Formula & Space group & Method & Result & measured \\
\hline
TlSr2SbO6 & P21/c & r²SCAN & hole mass (along b) 3.1 m_e; hole mass (at 6° from c) 3.2 m_e; hole mass (at 6° from the normal to the bc plane) 4.3 m_e & - \\
Pt$_{2}$AgS$_{4}$ & P2/m & r²SCAN & hole mass (at 18° from c) 0.40 m_e; hole mass (at 18° from the normal to the bc plane) 1.4 m_e; hole mass (along b) 1.6 m_e & - \\
BaLaInO4 & Pca21 & r²SCAN & hole mass (along b) 0.80 m_e; hole mass (along c) 1.0 m_e & - \\
Te & R-3 & r²SCAN+rVV10 & hole mass (in the ab plane) 0.20 m_e; hole mass (along c) 0.47 m_e & Te (P3121): hole mass = 0.108 m_e (in the basal plane), hole mass = 0.26 m_e (along c) \\
CuKAsCl$_{6}$ & C2 & r²SCAN+rVV10 & hole mass (along [101]) 3.2 m_e; hole mass (along b) 4.7 m_e; hole mass (at 2° from [10−1]) 18 m_e & - \\
PdFr$_{2}$C$_{2}$ & P$\bar{3}$m1 & r²SCAN & hole mass (in the ab plane) 16 m_e; hole mass (along c) 0.27 m_e & - \\
HfLa$_{2}$N$_{2}$Se$_{2}$ & I4/mmm & r²SCAN & hole mass (in the ab plane) 0.35 m_e; hole mass (along c) 1.5 m_e & - \\
C$_{4}$H$_{20}$N$_{18}$O$_{2}$ & P$\bar{1}$ & r²SCAN+rVV10 & hole mass (at 14° from [01−1]) 2.9 m_e; hole mass (at 11° from the normal to the bc plane) 7.1 m_e; hole mass (at 17° from [011]) 17 m_e & - \\
zinc thiogallate & P$\bar{4}$2m & r²SCAN & hole mass (in the ab plane) 0.77 m_e; hole mass (along c) 1.3 m_e & - \\
nitronium tetranitratoaurate & P2$_{1}$/c & r²SCAN+rVV10 & hole mass (at 11° from c) 13 m_e & - \\
Tl2TbScTe4 & P2/m & r²SCAN+rVV10 & hole mass (normal to the ab plane) 0.14 m_e; hole mass (along a) 0.27 m_e; hole mass (along b) 0.27 m_e & - \\
calcium tellurate & P2/c & r²SCAN & hole mass (at 16° from [101]) 2.2 m_e; hole mass (along b) 5.9 m_e; hole mass (at 16° from [10−1]) 6.0 m_e & - \\
CdSb$_{2}$ & I4$_{1}$22 & r²SCAN+rVV10 & hole mass (in the ab plane) 0.38 m_e; hole mass (along c) 0.23 m_e & - \\
KMgInAs2 & C2/m & r²SCAN+rVV10 & hole mass (at 14° from a) 0.55 m_e; hole mass (along b) 0.69 m_e; hole mass (at 14° from the normal to the ab plane) 2.8 m_e & - \\
KCsS & Pnma & r²SCAN+rVV10 & hole mass (along b) 2.6 m_e; hole mass (along a) 4.5 m_e; hole mass (along c) 6.0 m_e & - \\
NbS$_{2}$ICl & P$\bar{1}$ & r²SCAN+rVV10 & hole mass (at 20° from b) 2.5 m_e; hole mass (at 9° from [1−11]) 3.4 m_e; hole mass (at 25° from [1−1−1]) 8.7 m_e & - \\
RbTlTiO3 & Cmcm & r²SCAN & hole mass (along a) 1.1 m_e; hole mass (along c) 3.2 m_e; hole mass (along b) 9.1 m_e & - \\
C20H36N6NiS2 & P-1 & r²SCAN+rVV10 & hole mass (at 11° from b) 16 m_e; hole mass (at 11° from [1−11]) 30 m_e & - \\
Nd(NO$_{3}$)$_{3}$·6H$_{2}$O & P$\bar{1}$ & r²SCAN+rVV10 & hole mass (at 3° from [1−10]) 17 m_e & - \\
TcK$_{2}$Br$_{2}$Cl$_{4}$ & C2/m & r²SCAN+rVV10 & hole mass (along b) 1.7 m_e; hole mass (along c) 1.9 m_e; hole mass (normal to the bc plane) 27 m_e & - \\
Na$_{2}$K$_{4}$AsP & P$\bar{6}$m2 & r²SCAN+rVV10 & hole mass (in the ab plane) 2.2 m_e; hole mass (along c) 6.2 m_e & - \\
K$_{4}$As$_{2}$Se$_{5}$ & P2$_{1}$/c & r²SCAN+rVV10 & hole mass (along b) 1.4 m_e; hole mass (at 12° from c) 2.2 m_e; hole mass (at 12° from the normal to the bc plane) 11 m_e & - \\
TaCaNaO$_{4}$ & Cmcm & r²SCAN & hole mass (along a) 0.98 m_e; hole mass (along c) 5.0 m_e; hole mass (along b) 21 m_e & - \\
RhGaCa$_{2}$O$_{5}$ & Cmc2$_{1}$ & r²SCAN & hole mass (along a) 4.3 m_e; hole mass (along c) 6.4 m_e; hole mass (along b) 8.8 m_e & - \\
Co4B2S6O25 & P-1 & r²SCAN+U & hole mass (at 3° from b) 6.7 m_e & - \\
Sc$_{2}$CuTlS$_{4}$ & Cmcm & r²SCAN & hole mass (along b) 0.50 m_e; hole mass (along a) 0.51 m_e; hole mass (along c) 2.3 m_e & - \\
Ca2AlTaO6 & P21/c & r²SCAN & hole mass (at 27° from the normal to the ab plane) 3.5 m_e; hole mass (at 27° from a) 4.0 m_e; hole mass (along b) 4.7 m_e & - \\
Cd$_{2}$TeSe & P$\bar{4}$m2 & r²SCAN+rVV10 & hole mass (in the ab plane) 0.55 m_e; hole mass (along c) 0.70 m_e & - \\
C$_{36}$H$_{30}$I$_{2}$P$_{2}$Pd & P$\bar{1}$ & r²SCAN+rVV10 & hole mass (at 22° from the normal to the ac plane) 32 m_e & - \\
orthorhombic NH₄RbSO₄ & No. 62 & r²SCAN & hole mass (along a) 5.5 m_e; hole mass (along b) 23 m_e; hole mass (along c) 47 m_e & - \\
ReP$_{2}$O$_{7}$ & P$\bar{1}$ & r²SCAN & hole mass (at 5° from [1−1−1]) 3.3 m_e; hole mass (at 29° from the normal to the bc plane) 7.2 m_e & - \\
RbK2GeSe3 & C2/m & r²SCAN+rVV10 & hole mass (at 6° from the normal to the ab plane) 0.81 m_e; hole mass (along b) 1.6 m_e; hole mass (at 6° from a) 5.3 m_e & - \\